{"compound": "AlB3N4", "space_group": "P-43m", "method": "GW (G0W0 from PBE)", "computed direct band gap [eV]": 5.122}
{"compound": "AlCTiW", "space_group": "P-6m2", "system": "keeping the HfWAlC lattice", "method": "GGA-PBEsol", "ab-plane electron-phonon resistivity at room temperature [μΩ-cm]": 47.34, "phonon contribution to the c-axis resistivity at room temperature [μΩ-cm]": 81.44, "electronic mean free path at room temperature [nm]": 3.057}
{"compound": "NaRb2", "space_group": "P-3m1", "method": "MACE-MPA-0 (machine-learned potential)", "mean atomic volume [Å3/atom]": 70.9}
{"compound": "CuAl2", "space_group": "P-3m1", "system": "on the lattice of NiAl2", "method": "GGA-PBE", "density of states N(E) averaged over approximately EF ± 0.2 eV [states/eV per atom]": 0.261}
{"compound": "CuTaW2", "space_group": "F-43m", "method": "GGA-PBEsol", "lowest q = 0 optical phonon frequency ν_opt (minus sign if imaginary) [1/cm]": 128.2}
{"compound": "hcp hafnium", "system": "under +1.5% shear between [0001] and [11-20]", "method": "GGA-PBEsol", "mean nearest-neighbor separation [Å]": 3.075, "shortest bond length from Hf to its first coordination sphere [Å]": 3.075, "longest center-to-vertex distance in the Hf coordination polyhedron [Å]": 3.160}
{"compound": "AlIn2N3", "space_group": "Imm2", "method": "GGA-PBEsol", "conduction-band effective mass [m_e]": 0.09}
{"compound": "LiCd2P2", "space_group": "I4/mmm", "system": "on the lattice of LiCu2P2", "method": "r²SCAN", "mean nearest-neighbor separation [Å]": 2.317, "average distance from the Cd site to its 4 nearest neighbors [Å]": 2.377}
{"compound": "BeH2", "space_group": "P42/mnm", "method": "LDA", "lowest q = 0 optical phonon frequency ν_opt (minus sign if imaginary) [1/cm]": 249.1}
{"compound": "Ru2TaTi", "space_group": "P4/mmm", "method": "GGA-PBEsol", "direction-averaged ρλ [10⁻¹⁶ Ω m²]": 9.671, "product of resistivity and electron mean free path in the ab plane [10⁻¹⁶ Ω m²]": 10.79, "c-axis resistivity–mean free path product [10⁻¹⁶ Ω m²]": 8.013, "Hill-averaged Poisson ratio": 0.351, "longitudinal sound velocity vl (polycrystalline) [km/s]": 5.462, "transverse sound velocity vt of the polycrystalline aggregate [km/s]": 2.618}
{"compound": "AlCuPt", "space_group": "P3m1", "method": "GGA-PBEsol", "K0 [GPa]": 170}
{"compound": "Ti3W5", "space_group": "R32", "method": "PET-OMat-S (machine-learned potential)", "lowest q = 0 optical phonon frequency ν_opt (minus sign if imaginary) [1/cm]": 99.13}
{"compound": "beta-tin", "space_group": "I41/amd", "method": "PW91", "mean atomic volume [Å3/atom]": 28.9, "measured": "volume = 27.06 Å³/atom (298 K, diffraction)"}
{"compound": "rock-salt SrTe", "space_group": "Fm-3m", "system": "at 2 GPa", "method": "LDA", "computed bandgap [eV]": 1.61, "measured": "SrTe (Fm-3m) at ambient pressure: smallest direct gap = 3.6 eV (optical spectroscopy)"}
{"compound": "ZrTaGe2", "space_group": "R-3m", "method": "PET-OMAD-S (machine-learned potential)", "mean atomic volume [Å3/atom]": 18.6}
{"compound": "zinc blende beryllium telluride", "method": "HSEsol", "computed direct band gap [eV]": 4.466, "measured": "smallest direct gap = 4.1 eV (zinc blende, 300 K, optical reflection)"}
{"compound": "cubic boron nitride", "system": "under biaxial strain of +2% in the (001) plane", "method": "BLYP", "mean atomic volume [Å3/atom]": 6.3, "measured": "unstrained BN (F-43m): volume = 5.91 Å³/atom (diffraction)"}
{"compound": "lithium arsenide", "space_group": "P63/mmc", "system": "+1% uniaxial deformation along [0001]", "method": "PBEsol+D3(BJ)", "ΔE vs. the undeformed cell [meV/atom]": 0.369, "uniaxial tensile stress (negative in compression) [GPa]": 1.085}
{"compound": "Au5Ba", "space_group": "P6/mmm", "method": "r²SCAN", "density of states N(E) averaged over approximately EF ± 0.2 eV [states/eV per atom]": 0.466}
{"compound": "ZnIn2Se4", "space_group": "I-4", "method": "GGA-PBEsol", "unit-cell edge length a [Å]": 5.678, "cell length c [Å]": 11.51, "density ρ [g cm⁻³]": 5.469, "mean nearest-neighbor separation [Å]": 2.503, "average distance between In and its 4 nearest neighbours [Å]": 2.605, "measured": "a = 5.71 Å, density = 5.44 g/cm³ (defect chalcopyrite)"}
{"compound": "antifluorite sodium selenide", "system": "P = 1 GPa", "method": "PET-OMat-S (machine-learned potential)", "mean atomic volume [Å3/atom]": 25.7, "measured": "Na2Se (Fm-3m) at ambient pressure: volume = 26.31 Å³/atom (diffraction)"}
{"compound": "rock-salt ScAs", "space_group": "Fm-3m", "method": "r²SCAN", "mean atomic volume [Å3/atom]": 20.5, "measured": "volume = 20.39 Å³/atom (diffraction)"}
{"compound": "Ba3Li", "space_group": "Fm-3m", "method": "PET-OMAD-S (machine-learned potential)", "G_VRH [GPa]": 3.37, "aggregate Young's modulus Y (VRH) [GPa]": 8.74, "highest Γ-point phonon frequency of the simulation cell [1/cm]": 156.2, "Hill-averaged Poisson ratio": 0.297, "longitudinal sound velocity vl (polycrystalline) [km/s]": 1.787, "transverse sound velocity vt of the polycrystalline aggregate [km/s]": 0.961}
{"compound": "rock salt sodium bromide", "method": "GW (G0W0 from LDA)", "computed direct band gap [eV]": 6.573, "measured": "band gap = 7.5 eV (rock-salt, approximate)"}
{"compound": "AuSc", "space_group": "Pm-3m", "method": "GGA-PBEsol", "unit-cell edge length a [Å]": 3.357, "density ρ [g cm⁻³]": 10.62, "mean nearest-neighbor separation [Å]": 2.907, "measured": "a = 3.369 Å (experimental lattice constant quoted from earlier work)"}
{"compound": "AgCu2Rh", "space_group": "P4/mmm", "method": "GGA-PBEsol", "mean atomic volume [Å3/atom]": 13.2}
{"compound": "BeCdSSe", "space_group": "P3m1", "system": "under biaxial strain of -1.5% in the (0001) plane", "method": "GGA-PBEsol", "strain along the (0001) plane normal [%]": 0.797}
{"compound": "TiTaIr2", "space_group": "P4/mmm", "method": "WC", "density of states N(E) averaged over approximately EF ± 0.2 eV [states/eV per atom]": 0.662, "mean Fermi velocity ⟨vF⟩ [10⁵ m/s]": 4.170}
{"compound": "CsCl-type CaCd", "method": "r²SCAN", "mean atomic volume [Å3/atom]": 27.8}
{"compound": "hcp ruthenium", "method": "PET-OMAD-S (machine-learned potential)", "remark": "without LO-TO splitting", "top zone-centre optical mode [1/cm]": 254}
{"compound": "AuCu3-type In3Y", "system": "under biaxial strain of -4.5% in the (001) plane", "method": "LDA", "mean atomic volume [Å3/atom]": 21.8, "measured": "unstrained In3Y (Pm-3m): volume = 24.33 Å³/atom (diffraction)"}
{"compound": "zinc blende gallium arsenide", "space_group": "F-43m", "system": "[110] axis strained by +2.4%, remaining dimensions unchanged", "method": "LDA", "ΔE vs. the undeformed cell [meV/atom]": 5.452, "uniaxial tensile stress (negative in compression) [GPa]": 3.192}